Computed values

[HSE06+D3(BJ)] monoclinic HfVS2Se2 (Cm), Hf(i)⁰ defect, supercell size: 36 atoms: net spin moment of the cell = 10.44 μB, largest spin moment on one atom = 1.775 μB
[PET-MAD-S 1.6 (machine-learned potential)] CaMg2S3 (P-3m1): volume = 19.4 Å³/atom
[HSE] NbAsSe5, Ti(Nb) defect in a sheet, substitution level 1/4 (remark: doubtful): work function = 4.84 eV
[GGA-PBEsol] rock salt SrPo: volume = 38.6 Å³/atom; vs measured: volume 39.23 Å³/atom (diffraction)
[PBEsol+DMFT] C49 TiSi2 (Cmcm), (110) surface, 6.8 Å film: calculated band gap = 0.00 eV; vs measured: bulk TiSi2 (C49, Cmcm): band gap 0 eV (metallic, no gap)
[HSE06+D3(BJ)] SnHfNb2S8 (P2/m), neutral Sn-on-Nb antisite (site 1 of 2), 24-atom cell: density of states within about 0.4 eV of the Fermi level = 0.299 states/eV per atom
[r2SCAN+rVV10] tetragonal AgCd2AlO4 (I-42m), (1 0 0) slab, t_film = 12.6 Å: ionization energy = 6.67 eV
[r²SCAN] tetragonal Cd2Hg5Te7 (I-4m2), v(Hg)⁰ defect (site 3 of 3), supercell size: 28 atoms: mean outward shift of the defect site's first shell of neighbours = -0.275 Å, largest shift of a host atom = 0.291 Å